crystal; space group; system; experimental value; theory; remark; result
monoclinic Bi2NiMn2O8; C2/m; -; -; r2SCAN+U+rVV10; the magnetic order is undecided; magnetic moment 0.0 μB/atom
trigonal diantimony triselenide (Sb2Se3); P-3c1; -; Sb2Se3 (Pnma): bulk modulus = 30 GPa (powder, pressure-volume equation of state); r2SCAN+D4; -; compression modulus 29 GPa
orthorhombic Hf13Mo3N16; Cmmm; -; -; DFT-r2SCAN; -; compression modulus 240 GPa
trigonal CaBi2O6; P-31m; -; -; r2SCAN, without spin-orbit coupling, over all directions; -; electron effective mass 0.40 m0
tetragonal Th2SnO5; P4/nmm; -; -; DFT-r2SCAN; -; "modulus of rigidity (G) 56 GPa; Young's modulus of elasticity 137 GPa"
tetragonal LiAl7As6S2; P-4m2; germanium-for-arsenic substitution; -; the study of a defect (r2SCAN+rVV10, against HSE06's band edges, with one trapped carrier's self-interaction removed); -; defect formation enthalpy at mid-gap EF under the growth conditions most favourable to the defect 0.65 eV
triclinic lithium ditungstate (Li2W2O7); P-1; -; -; DFT-r2SCAN; -; "calculated density 6.03 g/cm³; energy above the convex hull of competing phases -3 meV/atom; cohesive energy of the solid 5.93 eV atom⁻¹"
pyrochlore lanthanum cerate; -; -; -; r2SCAN+rVV10; -; computed direct band gap 2.53 eV